crystal; symmetry; functional; remark; atomic volume [Å³/atom]; expt.
dihafnium sulfide; P6_3/mmc, no. 194; PET-OMAD-S (machine-learned potential); -; 19; -
LiPbN; P4_2/mmc, no. 131; PET-OMat-S (machine-learned potential); -; 18; -
Cd2MgS3; P3m1, no. 156; SevenNet-0 (machine-learned potential); -; 25; -
delta-Ni2Al3; -; GGA-PBE; -; 14; -
AlIn3; Pm-3m, no. 221; r²SCAN; -; 24; -
AlIn2GaAs4; P-42m; GGA-PBEsol; -; 25; -
BaAgBi; P6_3/mmc, no. 194; GGA-PBEsol; -; 32; volume = 32.39 Å³/atom (diffraction)
SnGe2W3O15; Cm; SevenNet-l3i5 (machine-learned potential); -; 12; -
rutile-type silica; -; GGA-PBE; -; 8; volume = 7.77 Å³/atom (diffraction)
silver; Fm-3m, no. 225; SCC-DFTB (tight binding); -; 19; volume = 17.05 Å³/atom (293 K, diffraction)
TaNbW2Se8; Pmm2, no. 25; rev-vdW-DF2; -; 21; -
MnRhP4; P2/m, no. 10; LDA; -; 13; -
Zn4TiSiO8; F-43m, no. 216; r2SCAN+rVV10; -; 10; -
wurtzite AlN; P63mc; MEAM (force field); -; 10; volume = 10.43 Å³/atom (diffraction)
M'-type yttrium tantalate; -; PET-OMAD-S (machine-learned potential); -; 12; volume = 12.25 Å³/atom (diffraction)
HfZrTi2VN5; Imm2, no. 44; GGA-PBEsol; -; 10; -
Cu4Bi3SbS8; Pm, no. 6; PET-OMAD-S (machine-learned potential); -; 21; -
InGaSbAs; P3m1, no. 156; GGA-PBEsol; -; 28; -
CdHgTe2; P-4m2, no. 115; LDA; -; 33; -
InGaPSb; P3m1; GGA-PBE; -; 29; -
Ti2MoWS8; Pm, no. 6; GFN1-xTB (tight binding); doubtful: it relaxed to a cell whose proportions differ from the given one's by over 8%; 17; -
cerium oxytelluride; I4/mmm, no. 139; GGA-PBE; -; 21; volume = 21.57 Å³/atom (diffraction)
Cs3Sn2PbI9; P-3m1; GGA-PBEsol; -; 47; -
WC-type molybdenum phosphide; -; MACE-MPA-0 (machine-learned potential); -; 14; volume = 14.35 Å³/atom (diffraction)
TaWSi4; P-1; r²SCAN; -; 14; -
Ge2Sn5Si; R3m, no. 160; GGA-PBEsol; -; 30; -
SnSiO4; C222_1, no. 20; vdW-DF2; -; 16; -
YInN2; P4/mmm, no. 123; PET-OMAD-S (machine-learned potential); -; 14; -
Cs2NaAlH6; Fm-3m, no. 225; r²SCAN; -; 16; -
PbCdTe2; R-3m, no. 166; LDA; -; 29; -
MoWS4; C2/m, no. 12; PBE+D3(BJ); -; 17; -
KSn2AsBr2; P-6m2, no. 187; r²SCAN; -; 31; -